DFT results

ScAu2 (I4/mmm); PET-OMat-S (machine-learned potential) (remark: without LO-TO splitting); highest zone-center phonon frequency: 207 cm-1
NbP (P6_3/mmc); DFT (PBEsol); elastic constant C33: 404.1 GPa; elastic constant C44: 225.3 GPa; Poisson's ratio (Hill average): 0.257; longitudinal speed of sound in a polycrystal: 7.294 km/s; transverse speed of sound in a polycrystal: 4.173 km/s; elastic Debye temperature: 553.5 K
α-W2C (P-3m1); MACE-MPA-0 (machine-learned potential); volume: 12.6 Å³/atom
Ni4GeSi (R-3m); DFT (PBEsol); volume: 12.5 Å³/atom
theta-Ni2Si; DFT-LDA (remark: doubtful: it includes the strain energy of another functional's geometry); formation energy: -0.59 eV/atom; vs measured: Ni2Si (Pnma): formation enthalpy -33.5 kcal/mol, or -0.484 eV/atom (298 K, listed as formation energy)
Bi2Te3 (R-3m), -0.75% biaxial strain in the (0001) plane; PBE+D3(BJ); volume: 33.2 Å³/atom; vs measured: unstrained Bi2Te3 (R-3m): volume 33.87 Å³/atom (diffraction)
cubic perovskite CsPbBr3, uniaxially strained by +1.6% along [111]; DFT (PBEsol); hole mass (harmonic mean over directions): 0.135 m_e; energy relative to the unstrained cell: 0.380 meV/atom; uniaxial stress, positive in tension: 0.181 GPa; vs measured: unstrained CsPbBr3 (Pnma): hole mass 0.24 m_e (single crystal, angle-resolved photoelectron spectroscopy)
Nb3V2CN4 (Amm2), +3% biaxial strain in the (010) plane; PET-MAD-S 1.6 (machine-learned potential); energy relative to the unstrained cell: 36.64 meV/atom; mean in-plane stress, positive in tension: 18.73 GPa
cubic PbVO3 (Pm-3m), FM; WC; net magnetic moment: 0.09 μB/atom
quartz (SiO2) (P3_221); PBE+D3 (remark: doubtful: it includes the strain energy of another functional's geometry); energy relative to the I4/mmm structure: -32.01 meV/atom
TiCl3 (P-31m); DFT-LDA; net magnetic moment: 0.25 μB/atom
ZrNbSe4 (P-3m1); DFT (PBE) (remark: doubtful: it includes the strain energy of another functional's geometry); formation energy: -1.07 eV/atom
Ge4Sn (C2/m); DFT (PBEsol); density: 5.413 g/cm³; mean distance to the nearest neighbour: 2.494 Å; lattice constant a: 13.73 Å; lattice constant b: 4.139 Å; lattice constant c: 10.13 Å; β of the conventional cell: 119.3 °
WMoGeSi3 (Amm2), uniaxially strained by -0.75% along [010]; optB88-vdW; calculated band gap: 0.00 eV
Sn2CSiO8 (C2), under biaxial strain of +2% in the (100) plane; mBJ; calculated band gap: 4.39 eV
Ta2WCN2 (Pm); DFT (PBE); shortest distance from N to its first shell of neighbours: 2.042 Å; longest distance from N to its first shell of neighbours: 2.182 Å
Pd5SiSn (R3m), at p = 12 GPa; DFT (PBE); density of states within about 0.2 eV of the Fermi level: 0.361 states/eV per atom
RuCoNi (P3m1), under biaxial strain of +2% in the (0001) plane; DFT (PBEsol) (remark: doubtful); density of states within about 0.2 eV of the Fermi level: 1.478 states/eV per atom; largest spin moment on one atom: 1.390 μB; energy relative to the unstrained cell: 15.22 meV/atom
Zr2SSe3, nanosheet; DFT-LDA; calculated smallest direct gap: 0.622 eV
Ca2PI (R-3m); PBE+D3; mean electron effective mass: 0.45 m_e
HfOsSi (P-62m), -2.4% uniaxial strain along [11-20]; r2SCAN meta-GGA; calculated band gap: 0.00 eV
Zn2SSe (R-3m); DFT (PBEsol); volume: 17.0 Å³/atom
SiCO4 (C2), at 7.5 GPa; LAK; calculated band gap: 5.47 eV
Ni; DFT (PBE); net magnetic moment: 0.63 μB/atom; vs measured: saturation moment per atom 0.6 μB (bulk value)
gamma-TiFeH2 (Cmmm), -2.4% equibiaxial strain in (001), other strain components zero; CHGNet 0.3.0 (machine-learned potential); energy relative to the unstrained cell: 10.82 meV/atom; mean in-plane stress, positive in tension: -10.40 GPa
BaSrHfZrO6 (Pmmm), uniaxially strained by +1% along [001]; DFT (PBE); calculated smallest direct gap: 3.537 eV
Ti2CoCuSn2 (P3m1); DFT (PBEsol); volume: 16.4 Å³/atom
GaAlO3, nanosheet; HSE06 hybrid DFT; calculated band gap: 3.12 eV
SnGeO4 (Cmmm); GW (G0W0@PBE); calculated smallest direct gap: 2.181 eV
CdI2-type CoI2; rVV10 (remark: not the ground state); density: 5.650 g/cm³; mean distance to the nearest neighbour: 2.803 Å; lattice constant a: 4.036 Å; lattice constant c: 6.515 Å; mean distance from the I site to its 3 nearest neighbours: 2.803 Å; vs measured: density 5.68 g/cm³ (288 to 298 K), a = 3.96 Å
La2Co2O3Se2 (I4/mmm), AFM, alternating (101) planes; DFT (PBEsol); calculated band gap: 0.00 eV; vs measured: La2Co2O3Se2 (I4/mmm): band gap 1.4 eV (powder, optical absorption)
BiSbSe2Te (R3m); DFT-LDA; formation energy: -0.20 eV/atom